Calculated properties

| Crystal | Space group | Case | lab value | Method | Result |
|---|---|---|---|---|---|
| In₂Au | Fm-3m | - | a = 6.487 Å (4.2 K), density 10.3 g/cm³ | GGA-PBE | lattice constant a 6.693 Å; density 9.451 g/cm³; mean distance to the nearest neighbour 2.898 Å |
| GeS (germanium monosulfide) | - | 2D slab | - | LDA | lowest optical phonon at the zone centre (negative if imaginary) -37.65 cm⁻¹ |